With DFT (PBEsol), we obtain for Co2 Pd1 (space group P4/mmm) (on the lattice of Co2Cu) a net magnetic moment μ of 1.28 μ_B/atom.
Calculations on Ni1 Pd2 Rh1 (space group Pmm2) with optB88-vdW yield a net magnetic moment μ of 0.42 μ_B/atom.
With DFT (PBEsol), we obtain for Mn1 S8 Ta4 (space group P63/mmc) (remark: not the ground state) a net magnetic moment μ of 0.26 μ_B/atom.
With PBE+U, we obtain for Ga7 Gd1 Ir3 (space group R-3c) a net magnetic moment μ of 0.66 μ_B/atom.
With r2SCAN meta-GGA, we obtain for Co3 Na3 O8 Te1 (space group C2/m) a net magnetic moment μ of 0.13 μ_B/atom.
Calculations on Cd1 Fe1 O2 (space group P4/mmm) (at 1.5 GPa) with DFT (PBEsol) yield a net magnetic moment μ of 0.80 μ_B/atom.
Calculations on Co2 Fe3 Ni1 (space group P4/mmm) (+3% biaxial strain in the (001) plane) with DFT (PBEsol) yield a net magnetic moment μ of 2.06 μ_B/atom.
Calculations on an ultrathin sheet of iron(II) chromate (FeCrO4) (+3% uniaxial strain in its plane, at right angles to a shortest lattice vector) with DFT (PBEsol) yield a net magnetic moment μ of 0.67 μ_B/atom.
With PBE+U, we obtain for Li3 O6 Sb1 V2 (space group C2/m) a net magnetic moment μ of 0.33 μ_B/atom.
Calculations on Fe1 Ni1 Pt1 (space group P3m1) (+1% biaxial strain in the (0001) plane) with optB86b-vdW yield a net magnetic moment μ of 1.25 μ_B/atom.
With DFT (PBE), we obtain for Cr2 Cu1 S4 Sc1 (space group P4/mmm) (at 5 GPa) a net magnetic moment μ of 0.00 μ_B/atom.
With DFT-LDA, we obtain for Au1 Co9 In2 (space group Cmmm) (at 6 GPa) a net magnetic moment μ of 1.07 μ_B/atom.
With DFT (PBE), we obtain for Hf1 N2 V1 (space group Pmmm) a net magnetic moment μ of 0.00 μ_B/atom.
With DFT (PBE), we obtain for Co1 Fe4 Ni3 (space group I4/mmm) a net magnetic moment μ of 1.73 μ_B/atom.
With PBE+U, we obtain for cubic double perovskite strontium chromium rhenium oxide a net magnetic moment μ of 0.10 μ_B/atom. In experiments on Sr2CrReO6 (Fm-3m), the saturation moment per atom is 0.129 μB (film, magnetometry).
Calculations on Cd1 F6 Li1 Mn1 (space group C2/c) with PBE+U yield a net magnetic moment μ of 0.44 μ_B/atom.